{"compound": "Ba2InP2", "space_group": "Cmc21", "system": "+1.5% biaxial strain in the (001) plane", "method": "DFT (r2SCAN)", "remark": "doubtful", "DOS near E_F (about ±0.2 eV) [states/eV per atom]": 0.291}
{"compound": "La2PAs", "space_group": "P4/mmm", "method": "hybrid DFT (HSE06)", "remark": "doubtful: the gap is so narrow that the bands may be crossed or inverted", "theoretical direct band gap [eV]": 0.077}
{"compound": "InSnBi", "space_group": "Pnma", "method": "DFT (r2SCAN)", "DOS near E_F (about ±0.4 eV) [states/eV per atom]": 0.511}
{"compound": "In6AlAs6P", "space_group": "R3m", "method": "hybrid DFT (HSE06)", "cell parameter a [angstrom]": 4.248, "cell parameter along the c axis [angstrom]": 72.86, "density [g cm⁻³]": 5.234, "mean nearest-neighbour distance [angstrom]": 2.574, "minimum first-shell coordination distance d_min of As [angstrom]": 2.555, "maximum distance from As to its first-shell neighbors [angstrom]": 2.649}
{"compound": "MgZrN2", "space_group": "P3m1", "method": "DFT (r2SCAN)", "electron effective mass [m0]": 0.84}
{"compound": "RbAlP", "space_group": "C2/m", "system": "+1.6% uniaxial strain along [010]", "method": "DD-r2SCANH", "theoretical band-gap energy [eV]": 1.34}
{"compound": "Sr3PbS4", "space_group": "P4/mmm", "system": "on the lattice of Sr3CaS4", "method": "DFT (LDA)", "orientationally averaged effective hole mass (harmonic average) [m0]": 0.185}
{"compound": "Pt2Cu3Ga2", "space_group": "R3m", "method": "DFT (r2SCAN)", "E_form [eV per atom]": -0.13}
{"compound": "2H-WSe2", "space_group": "P63/mmc", "system": "+2.25% shear strain between [11-20] and [1-100]", "method": "DFT (LDA)", "orientationally averaged effective hole mass (harmonic average) [m0]": 0.885, "observed": "WSe2 (1H monolayer, P63/mmc): hole mass = 0.4 m_e (monolayer, doped, scanning SET compressibility)"}
{"compound": "Ba2ZrPbO6", "space_group": "P4/mmm", "method": "DFT (LDA)", "remark": "doubtful", "orientationally averaged effective hole mass (harmonic average) [m0]": 0.870}
{"compound": "CuGaSb", "space_group": "I4mm", "method": "r2SCAN+D3(BJ)", "E_form [eV per atom]": 0.26}
{"compound": "CsPrS2", "space_group": "R-3m", "method": "PBEsol+U", "remark": "doubtful: the smearing may have much effect on the result", "magnetic moment [Bohr magnetons per atom]": 0.49}
{"compound": "BaSrTiRuO6", "space_group": "F-43m", "system": "+4.5% uniaxial strain along [111], other dimensions held", "method": "r2SCAN+D3(BJ)", "magnetic moment [Bohr magnetons per atom]": 0.20}
{"compound": "Mn3Pd4", "space_group": "C2/m", "method": "DFT (LDA)", "remark": "not the ground state", "magnetic moment [Bohr magnetons per atom]": 1.86}
{"compound": "Ba3BiAs4", "space_group": "Immm", "method": "optB88-vdW", "average volume per atom [Å³/atom]": 34.9}
{"compound": "BaCuZn2", "space_group": "Cmcm", "system": "+2% biaxial strain in the (100) plane", "method": "DFT-PBEsol", "average volume per atom [Å³/atom]": 22.3}
{"compound": "Ag3LaZr2", "space_group": "P4/mmm", "method": "DFT-PBEsol", "min. optical phonon freq. at Γ (imag. as negative) [1/cm]": 63.23}
{"compound": "COTe", "space_group": "R3m", "system": "+1% uniaxial strain along [11-20]", "method": "HSE06+D3", "average volume per atom [Å³/atom]": 30.4}
{"compound": "ScMnGe", "space_group": "P-62m", "method": "hybrid DFT (HSE06)", "theoretical band-gap energy [eV]": 0.00}
{"compound": "ScPd2Ni", "space_group": "P4/mmm", "system": "spins ferromagnetic", "method": "DFT-PBEsol", "E_form [eV per atom]": -0.69}
{"compound": "InScN2", "space_group": "P-3m1", "method": "r2SCAN+rVV10", "E_form [eV per atom]": -1.10}
{"compound": "vacancy-ordered double perovskite Cs2SnCl6", "method": "DFT (r2SCAN)", "remark": "doubtful", "orientationally averaged effective hole mass (harmonic average) [m0]": 1.881}
{"compound": "Ca4Mg4Si3Ge", "space_group": "I4mm", "system": "+1.5% biaxial strain in the (001) plane", "method": "DFT (r2SCAN)", "average volume per atom [Å³/atom]": 23.8}
{"compound": "C6H14N4O4S2", "space_group": "P-1", "system": "at 1 GPa", "method": "r2SCAN+D3(BJ)", "theoretical band-gap energy [eV]": 2.69}
{"compound": "YB2C2", "space_group": "P4/mbm", "method": "DFT-PBEsol", "E_form [eV per atom]": -0.50}
{"compound": "MnRh2S4", "space_group": "Fd-3m", "method": "DFT-PBEsol", "average volume per atom [Å³/atom]": 16.9}
{"compound": "Mo5CrN6", "space_group": "C2/m", "method": "DFT (LDA)", "DOS near E_F (about ±0.4 eV) [states/eV per atom]": 0.590, "DOS spin polarization near E_F [%]": 13.43, "largest on-site spin moment [Bohr magnetons]": 2.481}
{"compound": "Ga4N3P", "space_group": "R3m", "method": "WC", "average volume per atom [Å³/atom]": 13.4}
{"compound": "BaAl2ZrO6", "space_group": "P21/c", "system": "at 5 GPa", "method": "vdW-DF-C09", "orientationally averaged effective hole mass (harmonic average) [m0]": 1.415}
{"compound": "InSe", "space_group": "C2/m", "method": "HSE06+D3", "cell parameter a [angstrom]": 11.52, "b-axis lattice constant [angstrom]": 4.073, "cell parameter along the c axis [angstrom]": 5.109, "density [g cm⁻³]": 5.697, "mean nearest-neighbour distance [angstrom]": 2.663, "β angle of the conventional unit cell [degrees]": 109.6, "observed": "InSe (phase not stated): density = 5.55 g/cm³"}
{"compound": "wolframite-type GaTaO4", "method": "PET-OMAD-S (machine-learned potential)", "bulk elastic modulus [GPa]": 206}
{"compound": "Cs2O", "space_group": "R-3m", "method": "hybrid DFT (HSE06)", "theoretical band-gap energy [eV]": 1.49, "observed": "Cs2O (phase not stated): band gap = 2.0 eV (film, n-doped surface layer)"}